Calculated properties

| Crystal | Symmetry | Method | Result | experiment |
|---|---|---|---|---|
| rock-salt AgCl | Fm$\bar{3}$m | HSE | energy of formation -0.60 eV/atom | formation enthalpy -127 kJ/mol, or -0.6581 eV/atom (cubic, 298 K) |
| Lu | P6$_3$/mmc | SCAN | spin moment of Lu 0.20 μB | - |
| spinel MnFe2O4 | Fd-3m | r2SCAN+U, at 300 K with vibrations | volume 11.2 Å³/atom | volume 10.96 Å³/atom (diffraction) |
| Heusler Ru$_2$MnGa | - | r²SCAN | volume 13.3 Å³/atom | - |
| hexagonal FeGe | P6/mmm | RPBE | spin moment of Fe 1.61 μB | ordered moment 1.67 μB (hexagonal, for Fe, 4.2 K) |
| ZrW$_2$O$_8$ | P2$_1$3 | rVV10 | energy of formation -2.62 eV/atom | - |
| La$_4$FeSb$_2$Se$_{10}$ | Pbcm | PBE0 | lattice constant a 15.642 Å; lattice constant b 7.954 Å; lattice constant c 13.963 Å | a = 15.596, b = 7.869, c = 13.96 Å (293 K, diffraction, on the paper's own axes) |
| xenotime TbPO$_4$ | - | BLYP | lattice constant a 7.057 Å; lattice constant c 6.141 Å | a = 6.932, c = 6.061 Å (xenotime, single crystal, single-crystal X-ray diffraction) |
| Ni3Sn-type LaAl$_3$ | P6$_3$/mmc | BLYP | lattice constant a 6.851 Å; lattice constant c 4.655 Å | a = 6.667, c = 4.616 Å (hexagonal, precipitate in Ti alloy) |
| Zn3P2S8 | P-4n2 | vdW-DF2 | lattice constant a 8.020 Å; lattice constant c 9.456 Å | a = 7.823, c = 9.053 Å (diffraction) |
| rock-salt YN | Fm-3m | MS2 | energy of formation -1.81 eV/atom | formation enthalpy -71.5 kcal/mol (fcc, 298 K) |
| PrPt2 | Fd-3m | HSE | energy of formation -1.15 eV/atom | - |
| Y$_2$C electride | R$\bar{3}$m | r2SCAN+D4 | volume 23.0 Å³/atom | volume 22.71 Å³/atom (diffraction) |
| TiCoSn | F-43m | revPBE | lattice constant a 5.989 Å | a = 5.997 Å (C1_b half-Heusler, 298 K) |
| rutile MnF$_2$ | P4$_2$/mnm | GGA-PBEsol | elastic constant C33 161 GPa; elastic constant C44 25.8 GPa; elastic constant C66 66.7 GPa | C33 162.8 GPa (rutile, single crystal, ultrasonic light diffraction), C44 30.9 GPa (295 K, average of earlier room-temperature measurements), C66 67.7 GPa (rutile, single crystal, ultrasonic light diffraction) |
| C15 NbCr$_2$ | Fd$\bar{3}$m | revPBE | net moment 0.00 μB/atom | - |